First-principles data

beta-Si3N4, started as P63/m / DFT-PBEsol (remark: without LO-TO splitting) / top zone-centre optical mode 1040 cm⁻¹; vs observed: highest zone-centre phonon 1047 cm⁻¹ (Raman)
rutile RhO2, +0.75% uniaxial strain along [110] / PET-OMat-S (machine-learned potential) / atomic volume 10.7 Å³ per atom